{"formula": "rhombohedral FeGe4Mn3", "sg": "R3", "case": "at 4 GPa", "xc": "DFT-r2SCAN", "computed band gap Eg [eV]": 0.00}
{"formula": "rhombohedral Al2AsSb", "sg": "R3m", "xc": "MS2", "computed band gap Eg [eV]": 0.94}
{"formula": "tetragonal BrClNa6O2", "sg": "P4/mmm", "xc": "DFT-PBE", "computed band gap Eg [eV]": 1.95}
{"formula": "S2SiTa2", "case": "atomically thin sheet", "xc": "DFT-PBEsol", "computed band gap Eg [eV]": 0.00}
{"formula": "trigonal BaBi4Mg4Sr", "sg": "P-3m1", "xc": "revPBE", "computed band gap Eg [eV]": 0.55}
{"formula": "zinc-blende CdSe", "sg": "F-43m", "case": "-1.5% biaxial strain in the (111) plane", "xc": "GW (G₀W₀@PBE)", "computed band gap Eg [eV]": 1.25, "observed": "unstrained CdSe (sphalerite, F-43m): band gap 1.7 eV (300 K, direct)"}
{"formula": "cubic AsNa3", "sg": "Fm-3m", "case": "-1% uniaxial strain along [110]", "xc": "GW (G₀W₀@PBE)", "computed band gap Eg [eV]": 0.72}
{"formula": "trigonal GeSi", "sg": "P3m1", "case": "+1.5% biaxial strain in the (0001) plane, other dimensions held", "xc": "GW (G₀W₀@PBEsol)", "computed band gap Eg [eV]": 0.81, "observed": "Si0.5Ge0.5 (alloy, amorphous): optical gap 1.43 eV (film, hydrogenated a-Si,Ge:H, about 50 at.% Ge, magnetron sputtered, Tauc plot)"}
{"formula": "InS", "case": "atomically thin sheet", "xc": "PBE+D3(BJ)+SOC", "computed band gap Eg [eV]": 1.97}
{"formula": "monoclinic AsGa4PSb2", "sg": "Cm", "case": "+1.6% biaxial strain in the (001) plane", "xc": "GW (G₀W₀@PBE)", "remark": "doubtful: the step to a band edge, which was taken from another method's bands, may not hold here", "computed band gap Eg [eV]": 0.79}
{"formula": "tetragonal As2Zn3", "sg": "P42/nmc", "xc": "HSEsol", "computed band gap Eg [eV]": 0.54, "observed": "As2Zn3 (tetragonal): band gap 0.93 eV (300 K)"}
{"formula": "hexagonal AgBiSr", "sg": "P63/mmc", "xc": "DFT-r2SCAN", "computed band gap Eg [eV]": 0.00}
{"formula": "rutile O2Sn", "sg": "P42/mnm", "case": "-2% biaxial strain in the (001) plane", "xc": "HSE06@PBE", "computed band gap Eg [eV]": 2.55, "observed": "unstrained O2Sn (P42/mnm): band gap 3.6 eV (bulk)"}
{"formula": "trigonal Cd4Hg2S5Se", "sg": "P3m1", "case": "+1.5% biaxial strain in the (11-20) plane", "xc": "HSEsol", "computed band gap Eg [eV]": 0.96}
{"formula": "tetragonal Cu2GaInSe4", "sg": "I-4", "case": "+3% biaxial strain in the (001) plane", "xc": "DFT-PBE", "computed band gap Eg [eV]": 0.00}
{"formula": "tetragonal AlCu2InS4", "sg": "I-4", "xc": "DFT-PBE", "computed band gap Eg [eV]": 0.70}
{"formula": "triclinic GeSi6Sn", "sg": "P1", "case": "P1 order with 56% unlike pairs", "xc": "PBE0@PBE", "computed band gap Eg [eV]": 1.51}
{"formula": "Co3NiSi8", "sg": "Pmmm", "case": "+4.5% uniaxial strain along [100]", "xc": "DFT-PBE", "computed band gap Eg [eV]": 0.00}
{"formula": "tetragonal BaTiO3", "sg": "P4mm", "xc": "DFT-HSE06", "computed band gap Eg [eV]": 3.17, "observed": "band gap 3.3 eV (n-type)"}
{"formula": "Ru2Pt", "sg": "C2/c", "xc": "DFT-PBE", "computed band gap Eg [eV]": 0.00}
{"formula": "trigonal In4SSe3", "sg": "P3m1", "xc": "PBEsol+D3(BJ)", "computed band gap Eg [eV]": 0.34}
{"formula": "orthorhombic KNbO3", "sg": "Amm2", "xc": "DFT (LDA)", "computed band gap Eg [eV]": 1.91}
{"formula": "MoO3", "case": "atomically thin sheet, -1.6% biaxial strain in its plane", "xc": "DFT-HSE06", "computed band gap Eg [eV]": 2.82}
{"formula": "cubic BaO6SrTi2", "sg": "Fm-3m", "case": "-0.8% uniaxial strain along [001]", "xc": "DFT-PBE", "computed band gap Eg [eV]": 1.78, "observed": "BaO6SrTi2 (alloy, Pm-3m): band gap 3.46 eV (film, optical absorption edge)"}